First-principles data

1. BN (boron nitride), freestanding sheet: PET-MAD-S 1.6 (machine-learned potential) lowest optical phonon frequency at Γ (imaginary shown as negative) 696.9 1/cm
2. Ba₃SnTi₂O₉ (Cmmm, no. 65): MACE-MPA-0 (machine-learned potential) lowest optical phonon frequency at Γ (imaginary shown as negative) -267.4 1/cm
3. ScGaS₃ (P3m1, no. 156), at p = 1.5 GPa: PBE+D3(BJ) lowest optical phonon frequency at Γ (imaginary shown as negative) 55.02 1/cm, mean high-frequency relative permittivity 7.284, static refractive index n(0) averaged over directions 2.699
4. zinc-blende GaSb (F-43m), -0.8% uniaxial strain along [001]: PET-OMat-S (machine-learned potential) lowest optical phonon frequency at Γ (imaginary shown as negative) 211.4 1/cm
5. La₂LuAlO₆ (R-3, no. 148): SevenNet-l3i5 (machine-learned potential) lowest optical phonon frequency at Γ (imaginary shown as negative) 65.84 1/cm
6. In₂BP₂As (Imm2, no. 44): MACE-MPA-0 (machine-learned potential) lowest optical phonon frequency at Γ (imaginary shown as negative) 69.21 1/cm
7. CaF₂ (calcium fluoride) (P4₂/mnm, no. 136), ε_biax = +3.6% in the (001) plane, all other strains zero: DFT-PBE lowest optical phonon frequency at Γ (imaginary shown as negative) 89.90 1/cm, mean high-frequency relative permittivity 2.031, static refractive index n(0) averaged over directions 1.425, optical anisotropy Δn (n_e − n_o) 0.034 [observed: CaF2 (Fm-3m): size of the birefringence 0.0025 (evaporated film, from columnar microstructure, optic axis normal to film); unstrained CaF2 (fluorite, Fm-3m): electronic permittivity 2.05 (300 K, FT-IR reflectivity and transmittance with Lorentz fit), refractive index 1.433 (at 589 nm)]
8. Cs₂CuAlI₆ (Fm-3m, no. 225): DFT (r2SCAN) lowest optical phonon frequency at Γ (imaginary shown as negative) -52.02 1/cm
9. MoTe₂ (molybdenum ditelluride), freestanding sheet, isotropic in-plane strain of -2.4%: DFT (LDA) lowest optical phonon frequency at Γ (imaginary shown as negative) 119.9 1/cm
10. BiInSe₃, freestanding sheet, isotropic in-plane strain of +0.75%: DFT-PBEsol lowest optical phonon frequency at Γ (imaginary shown as negative) 31.48 1/cm
11. TiAu₂ (I4/mmm, no. 139), ε_biax = +1.6% in the (001) plane, all other strains zero: DFT (r2SCAN) lowest optical phonon frequency at Γ (imaginary shown as negative) 106.6 1/cm
12. CdHgSTe (P3m1, no. 156), biaxially strained by -1.5% in the (0001) plane: DFT-PBEsol lowest optical phonon frequency at Γ (imaginary shown as negative) 19.28 1/cm